We ran r2SCAN on Mo2AlNaO8 (space group P-3m1, trigonal) and found that its G is 31.8 GPa and its Young modulus is 81 GPa. We ran r2SCAN on GaPd2Si (space group P21, monoclinic) and found that its crystal density is 8.99 g/cm³, its energy relative to competing phases is 68 meV per atom, its cohesive energy E_c is 4.44 eV atom⁻¹ and its DOS at the Fermi level is 0.32 per eV per atom. When LaFe2AsF4 (space group C2/m) is calculated with r2SCAN+U, the enthalpy of formation is -2.5 eV atom⁻¹. We ran r2SCAN on CaMo6S8 (space group P-1) (no spin) and found that its crystal density is 4.74 g/cm³, its cohesive energy E_c is 4.95 eV atom⁻¹ and its DOS at the Fermi level is 0.15 per eV per atom. When KH3C2O6 (space group R-3, rhombohedral) is calculated with r2SCAN, the r2SCAN high-frequency relative permittivity is 2.27. We ran r2SCAN on orthorhombic CrB and found that its bulk elastic modulus is 266 GPa. In experiments on it, the bulk modulus is 269 GPa (powder, X-ray diffraction under hydrostatic compression). We ran r2SCAN on AlFe8Mn3S16 (space group P2/m, monoclinic) and found that its theoretical electronic band gap is 0.0 eV. We ran PBE on V5B2P (space group I4/mcm, tetragonal) and found that its net spin moment is 0.0 μ_B/atom. When Al3GaNb2Zr3 (space group P63/mcm, hexagonal) is calculated with r2SCAN, the enthalpy of formation is -0.5 eV atom⁻¹. When RbFeO2 (space group Fd-3m) is calculated with r2SCAN+U, the net spin moment is 0.0 μ_B/atom. We ran r2SCAN on TiAg3KTe4 (space group P-43m, cubic) and found that its enthalpy of formation is -0.6 eV atom⁻¹. When CoFe3 (space group P4/mmm, tetragonal) is calculated with r2SCAN, the enthalpy of formation is -0.1 eV atom⁻¹. We ran PBE on hexagonal MgCsCl3 and found that its net spin moment is 0.0 μ_B/atom. We ran r2SCAN+U on CsCrV2O7 (space group P2/c) and found that its crystal density is 4.52 g/cm³ and its energy relative to competing phases is 14 meV per atom. We ran r2SCAN+rVV10 on CsSiIO6 (space group P312, trigonal) and found that its net spin moment is 0.0 μ_B/atom. We ran r2SCAN on LaNi2AsN (space group Cmcm) and found that its net spin moment is 0.0 μ_B/atom.